## wurtzite GaP
PBEsol+D3(BJ) results
volume per atom: 20.1 A^3/atom
experiment: GaP (F-43m): volume 20.24 Å³/atom (diffraction)

## MnP-type ZrTe (Pnma), -0.5% uniaxial strain along [100]
PET-MAD-S 1.6 (machine-learned potential) results
volume per atom: 24.8 A^3/atom
experiment: unstrained ZrTe (Pnma): volume 24.20 Å³/atom (293 K, diffraction)

## B4CoHo (Pbam, #55)
DFT-PBE results
volume per atom: 9.4 A^3/atom

## S2W (P-3m1, #164)
GFN1-xTB (tight binding) results
volume per atom: 16.2 A^3/atom
experiment: S2W (R3m): volume 17.74 Å³/atom (diffraction)

## AsI3 (R-3), at 0.5 GPa
r2SCAN+D3(BJ) results
volume per atom: 36.5 A^3/atom
experiment: AsI3 (R-3) at ambient pressure: volume 40.19 Å³/atom (diffraction)

## rock-salt HNa, biaxial ε∥ = +1%, (001) plane
DFT-PBEsol results
volume per atom: 14.0 A^3/atom
experiment: unstrained HNa (Fm-3m): volume 14.53 Å³/atom (diffraction)

## NbS2Se2Ta (P3m1, #156)
PBE+D3(BJ) results
volume per atom: 20.0 A^3/atom

## Hg2STe (R3m, #160)
DFT-PBEsol results
volume per atom: 29.9 A^3/atom

## B2 CoFe (Pm-3m)
EAM (force field) results
volume per atom: 11.4 A^3/atom
experiment: volume 11.66 Å³/atom (diffraction)

## α-Sn (Fd-3m)
DFT-PBEsol results
volume per atom: 34.7 A^3/atom
experiment: volume 34.19 Å³/atom (diffraction)

## NbP2Ta (P-6m2, #187)
PET-OMat-S (machine-learned potential) results
volume per atom: 16.1 A^3/atom

## rock-salt HV
DFT (r2SCAN) results
volume per atom: 7.6 A^3/atom

## Mn2SSe (R-3m, #166), biaxial ε∥ = +3%, (0001) plane
DFT-PBEsol results
volume per atom: 17.6 A^3/atom

## CoNiSb6 (C2/m, #12)
PET-OMat-S (machine-learned potential) results
volume per atom: 24.1 A^3/atom

## MnTe (P63/mmc), +0.5% biaxial strain in the (11-20) plane
MACE-MPA-0 (machine-learned potential) results
volume per atom: 24.1 A^3/atom
experiment: unstrained MnTe (P63/mmc): volume 24.89 Å³/atom (diffraction)

## cubic O3SrZr, pressure: 4.5 GPa
DFT (r2SCAN) results
volume per atom: 13.9 A^3/atom
experiment: O3SrZr (Pnma) at ambient pressure: volume 13.79 Å³/atom (diffraction)

## BiC2Nb (P63mc, #186)
PET-OMAD-S+D3(BJ) (machine-learned potential) results
volume per atom: 17.3 A^3/atom

## MoReSe4 (P-6m2, #187)
optB88-vdW results
volume per atom: 21.3 A^3/atom

## GeO6SiZr (P2, #3)
DFT-PBE results
volume per atom: 18.6 A^3/atom

## FeNi2As2O8 (Cmce)
PBE+U results
volume per atom: 11.2 A^3/atom

## HfNb3O8 (Immm, #71), biaxial ε∥ = +3.6%, (010) plane
MACE-MPA-0 (machine-learned potential) results
volume per atom: 13.0 A^3/atom

## Ge3Si (P-4m2, #115)
PET-OMAD-S (machine-learned potential) results
volume per atom: 22.0 A^3/atom

## ZrNiSi (Pnma)
DFT-PBE results
volume per atom: 15.0 A^3/atom

## HfMoN2 (Imm2, #44), -0.5% strain applied along the [100] axis
PET-OMat-S (machine-learned potential) results
volume per atom: 11.0 A^3/atom